Computed values

Sb2S2Te, freestanding sheet, two layers, parallel, S over Sb by TASK -> electron affinity 4.42 eV
B1 InN by TASK -> computed band gap 0.89 eV [experiment: InN (P63mc): band gap = 0.7 eV (approximate)]
CaYPd4Si2P2 (space group #99), 1 + 1 superlattice by r2SCAN -> density 6.647 g/cm³, mean distance to the nearest neighbour 2.484 Å, lattice constant a 4.104 Å, lattice constant c 9.976 Å, mean distance from Ca to its 16 nearest neighbours 3.177 Å, mean distance from Y to its 16 nearest neighbours 3.163 Å
Sc2NiPd (space group #123), 1 + 1 superlattice by HSE06 -> density of states within about 0.4 eV of the Fermi level 0.433 states/eV per atom
Cr2B3 (space group #63) by optPBE-vdW -> density of states within about 0.4 eV of the Fermi level 0.662 states/eV per atom
SrNi2Ge (space group #59) by MS-B86bl (remark: doubtful: the average over energy may be far from the value at the Fermi level itself, and can even change the other way) -> density of states within about 0.4 eV of the Fermi level 0.485 states/eV per atom
Mn2Co4SiGe (space group P4/mmm), 1 + 1 superlattice by LDA -> formation energy -0.33 eV/atom
BaSrPb2Br2 (space group #160), 1 + 1 superlattice by PBEsol -> formation energy -1.34 eV/atom
ScCoBC (space group #25), 2 + 2 superlattice by PBEsol -> mean distance from B to its nearest neighbour 1.624 Å
Mo2CoPt (space group I4/mmm) by PBEsol -> density of states within about 0.4 eV of the Fermi level 0.830 states/eV per atom
NaLiPbGeBr6 (space group #146) by PBEsol -> formation energy -1.18 eV/atom
Hf2Ti2PdCu (space group Cmmm), 1 + 1 superlattice by PBEsol -> computed band gap 0.00 eV
ordered Ta0.5Nb0.5Co2 (space group #51), 2 + 2 superlattice by SevenNet-0 (machine-learned potential) -> bulk modulus 205 GPa
Bf-TiB by r2SCAN-L -> density of states within about 0.4 eV of the Fermi level 0.552 states/eV per atom
AgAu (space group #57), 2 + 2 superlattice by PBEsol (remark: doubtful: differences from other cells or methods may come from unequal k-meshes, smearings or other settings) -> shear modulus (Hill average) 34.94 GPa, Young's modulus (Hill average) 96.92 GPa
NaSmTe2 (space group #166) by HSE06 -> largest spin moment on one atom 5.019 μB
TaPtSe4 (space group #164), 1 + 1 superlattice by rev-vdW-DF2 -> formation energy -0.55 eV/atom
PtPdCo3 (space group #44) by HSE06 -> computed band gap 0.00 eV
AlB2-type CrB2 by LDA+SOC -> density of states within about 0.4 eV of the Fermi level 0.913 states/eV per atom, largest spin moment on one atom 0.000 μB [experiment: ordered moment = 0.5 μB (for Cr, in a cycloidal order, by neutron scattering, on a very thin sample)]
Nb2MoCu (space group #123) by RPA@r2SCAN -> formation energy 0.02 eV/atom
L10 VIr by vdW-DF-C09 (remark: doubtful: it includes the strain energy of another functional's geometry) -> formation energy -0.52 eV/atom
SrCaMo2O8 (space group P-1), 2 + 2 superlattice by r2SCAN -> formation energy -2.80 eV/atom
LaCuAuGaGe (space group #44), 1 + 1 superlattice by PET-MAD-S 1.6 (machine-learned potential) -> shear modulus (Hill average) 39.49 GPa, Young's modulus (Hill average) 103.3 GPa, highest zone-centre vibration of the computed cell 218.4 cm⁻¹, Poisson's ratio (Hill average) 0.308, longitudinal speed of sound in a polycrystal 3.910 km/s, transverse speed of sound in a polycrystal 2.058 km/s
BaPbTi2O6 (space group #99), 1 + 1 superlattice by HSE06 -> onset of strong absorption (10 per μm) 4.561 eV, reflectance at 589 nm 15.98 %, refractive index at 589 nm 2.332, extinction coefficient at 589 nm 0.000, refractive index at 193 nm 2.281, extinction coefficient at 193 nm 1.457
Mg2Ga2S5, freestanding sheet, two layers, turned 180°, S over S by HSE06+D3 -> computed band gap 2.49 eV
Sc3GeS2 (space group #71) by LDA -> computed band gap 0.00 eV
RuCoCuGa (space group #99) by PET-OMat-S (machine-learned potential) -> formation energy 0.06 eV/atom
MgTiO3 (space group Cmcm) by r2SCAN -> volume 9.7 Å³/atom [experiment: MgTiO3 (R-3): volume = 10.25 Å³/atom (diffraction)]
ordered Hg0.5Zn0.5S (space group #8) by PBEsol -> volume 22.1 Å³/atom
Fe3Pd2Pt2Ni (space group #129), 2 + 2 superlattice by HSE12 (remark: doubtful: the cells may be in different spin or electronic states, so their differences needn't come from the stated change) -> density of states within about 0.4 eV of the Fermi level 0.336 states/eV per atom, spin polarisation near the Fermi level -42.41 %, largest spin moment on one atom 3.760 μB
Mn2CoRhZn4 (space group #123), 1 + 1 superlattice by MACE-MPA-0 (machine-learned potential) -> volume 13.6 Å³/atom
Y3CdN (space group #123) by HSE06 (remark: doubtful: it includes the strain energy of another functional's geometry) -> formation energy -0.79 eV/atom